Benchmark for Cu5O4(PO4)2 (P21/c)

Volume: calculated: DFT (r2SCAN) 10.67 Å³/atom | lab: 11.51 Å³/atom (diffraction)